Calculated properties

Compound  Case  experimental value  Functional  Theoretical smallest direct gap [eV]
beta-N$_4$Si$_3$  initial symmetry P63/m  N4Si3 (Fd-3m): band gap 4.85 eV (powder, soft X-ray emission and absorption)  PBEsol  4.316
CuAu-ordered In$_{0.5}$Ga$_{0.5}$P  -  In0.5Ga0.5P (alloy, F-43m): band gap 1.85 eV (direct)  PBE+D3(BJ)  0.954